First-principles data

HSEsol predicts that CaInVF6 (P312, no. 149) (-1.5% axial strain in the [0001] direction) has a calculated band gap of 3.17 eV.
rev-vdW-DF2 gives CS2 (Cmce) (at 3 GPa) a calculated band gap of 2.10 eV.
rev-vdW-DF2 predicts that MgCd3S4 (P-43m, no. 215) has a calculated band gap of 1.50 eV.
GW (G0W0@HSE06) predicts that MgGa2Se4 (I-42m) (on the lattice of MgAl2Se4) has a calculated band gap of 2.77 eV. As measured, unstrained MgGa2Se4 (defect chalcopyrite-like, tetragonal, I-4) has a band gap of 2.96 eV (powder, 300 K, UV-Vis-NIR diffuse reflectance).
LDA predicts that Cs2LiAgThO4 (Cm, no. 8) has a calculated band gap of 2.44 eV.
HISS predicts that InHf4N4 (I4/m, no. 87) has a calculated band gap of 0.00 eV.
HISS predicts that PbHgSeTe (P-6m2, no. 187) has a calculated band gap of 0.00 eV.
r2SCAN-L predicts that Al4N3P (Cm, no. 8) has a calculated band gap of 0.46 eV.